WC predicts that RuFe (Cmmm, #65) has an electronic density of states near the Fermi level (within about 0.2 eV) of 1.357 states/eV per atom, a ⟨vF⟩ of 3.569 10⁵ m/s, a spin polarization around the Fermi energy of 3.33 % and a largest atomic spin magnetic moment of 2.642 μB.

PBE predicts that In₂Al₅ (R3̄m, #166) (+1.2% uniaxial strain along [11-20]) has a cell volume per atom of 19.9 Å3/atom.

WC predicts that WRuCuAl (Pmmm, #47) (at 7.5 GPa) has an electronic density of states near the Fermi level (within about 0.2 eV) of 0.460 states/eV per atom and a ⟨vF⟩ of 5.225 10⁵ m/s.

PBEsol predicts that bismuth antimonide (R3m, #160) (remark: doubtful: it includes the strain energy of another functional's geometry) has a ΔE (vs. P21/m phase) of -17.86 meV per atom.

PBE predicts that NbTi₂Si₆ (C222, #21) (-0.75% uniaxial strain along [010]) has a longest Si bond length in the first coordination shell of 3.309 Å and an average lateral strain of 0.090 %.

GW (G0W0@PBE) predicts that gold(I) bromide (P4₂/ncm, #138) has a calculated Eg^dir of 2.546 eV.

PBEsol gives GaGeN2 (P63/mmc) a cell volume per atom of 11.8 Å3/atom.

PBE+D3(BJ) predicts that BiSbSe₂Te (R3m, #160) (+1.5% biaxial strain in the (0001) plane, other dimensions held) has a mean NN distance of 2.925 Å, a smallest first-neighbour distance of antimony of 2.842 Å and a longest Sb bond length in the first coordination shell of 3.161 Å.

WC predicts that ScIn₂AlO₆ (R3, #146) (remark: doubtful) has a direction-averaged hole mass mh (harmonic mean) of 2.241 m0.

PBE predicts that IrNi₃Si₄ (Pm, #6) (+2% biaxial strain in the (100) plane) has a longest Ir bond length in the first coordination shell of 2.894 Å and a strain component in the direction normal to (100) of -1.735 %.

LDA gives MgInAlO₄ (R3m, #160) a calculated Eg^dir of 2.774 eV.

PBEsol gives GaAl₂Sb₃ (I4̄m2, #119) a bulk elastic modulus of 53 GPa.

HSE06@PBE predicts that Zn₂SnSiN₄ (Pc, #7) has a calculated energy gap of 2.47 eV.

optB88-vdW predicts that SnGe7Si2 (R3m) (-1% biaxial strain in the (0001) plane) has an electronic density of states near the Fermi level (within about 0.2 eV) of 0.054 states/eV per atom.

MACE-MPA-0 (machine-learned potential) predicts that HfZrSi₂O₈ (P2, #3) has a cell volume per atom of 10.1 Å3/atom.

HSE06@PBE predicts that Cs₃KAg₂Sb₂ (Pm, #6) (+3% biaxial strain in the (001) plane, other dimensions held) has a calculated Eg^dir of 1.494 eV.

PBE+D3(BJ) gives Sn₄GeS₅Se₅ (P3m1, #156) (-3% uniaxial strain along [11-20]) a lattice parameter a of 3.701 Å, a unit-cell parameter c of 29.73 Å, a mass density of 5.292 g cm⁻³, a mean NN distance of 2.595 Å, a smallest first-neighbour distance of germanium of 2.472 Å and a longest Ge bond length in the first coordination shell of 2.554 Å.

PET-MAD-S 1.6 (machine-learned potential) gives Hf₇Nb₂ (P6̄m2, #187) a Hill-averaged shear modulus GH of 54.01 GPa, a Young's modulus E in the Hill approximation of 138.2 GPa, a c11 of 198.6 GPa, a c12 of 79.67 GPa, a c13 of 44.14 GPa and a c33 of 207.9 GPa.

PBE predicts that Fe2Co3Ga (P4/mmm) (+1.5% biaxial strain in the (100) plane) has a net magnetic moment μ of 1.58 μ_B/atom.

r2SCAN predicts that Hf₂Ti₃N₅ (C2/m, #12) (+0.75% uniaxial strain along [001]) has an electronic density of states near the Fermi level (within about 0.2 eV) of 0.379 states/eV per atom, an elastic strain energy of 0.642 meV per atom and an applied uniaxial stress (σ > 0 for tension) of 2.801 GPa.

PET-OMAD-S+D3(BJ) (machine-learned potential) gives In₂GaSb₃ (Imm2, #44) (remark: without LO-TO splitting) a highest-frequency Γ mode without LO–TO splitting of 214 cm-1.

PBEsol predicts that Cs2CuBiF6 (P4/mmm) has a bulk elastic modulus of 31 GPa.

PBEsol gives In₂TeS (R3̄m, #166) (at 1.5 GPa) a volumetric strain of -2.446 %.

LDA predicts that Hg2ZnTe3 (C2) has a calculated Eg^dir of 0.720 eV.

r2SCAN gives Pb₃HfNb₂O₉ (Cmmm, #65) a mass density of 9.216 g cm⁻³, a mean NN distance of 2.194 Å, a lattice parameter a of 5.786 Å, a lattice parameter b of 17.26 Å, a unit-cell parameter c of 4.077 Å and a Nb-site bond length averaged over the 6 nearest neighbours of 2.030 Å.

PBE gives PbRuO₄ (Cmmm, #65) a cell volume per atom of 13.0 Å3/atom.

r2SCAN predicts that SiSn (P6₃mc, #186) has a Hill-averaged shear modulus GH of 42.41 GPa, a Young's modulus E in the Hill approximation of 104.1 GPa, a c11 of 126.8 GPa, a c12 of 37.86 GPa and a c13 of 24.49 GPa.

PBE+D3(BJ) predicts that Ga6Al2TeSe7 (P3m1) (-0.5% biaxial strain in the (10-10) plane) has a cell volume per atom of 25.0 Å3/atom.

PET-OMat-S (machine-learned potential) gives alabandite (manganese(II) sulfide) (remark: not the ground state; without LO-TO splitting) a highest-frequency Γ mode without LO–TO splitting of 259 cm-1. In the lab, it shows a highest zone-centre phonon of 185 cm⁻¹ (rock salt, infrared reflectance).

PBEsol predicts that Hf₃ZrO₈ (P4̄m2, #115) (remark: doubtful) has a static dielectric constant ε0 of 60.2.

r2SCAN predicts that MnTaSe2Te2 (P-6m2) (remark: not the ground state) has an electronic density of states near the Fermi level (within about 0.2 eV) of 0.426 states/eV per atom, a spin polarization around the Fermi energy of -0.94 % and a largest atomic spin magnetic moment of 3.433 μB.

LDA predicts that selenium (P3₁21, #152) has a calculated energy gap of 0.21 eV. Experiment gives Se (P3121) a band gap of 1.85 eV.